crystal	space group	theory	volume [Å³ per atom]	experiment
Ba2YInS5	Cmc21	r²SCAN+rVV10	26.5	-
Sr$_2$V$_2$O$_7$	#12	r2SCAN	16.4	Sr2V2O7 (P41): volume 14.50 Å³/atom (diffraction)
CaAl$_2$S$_4$	#70	r2SCAN	21.9	-
Co$_2$B	#140	r2SCAN	8.6	volume 8.85 Å³/atom (diffraction)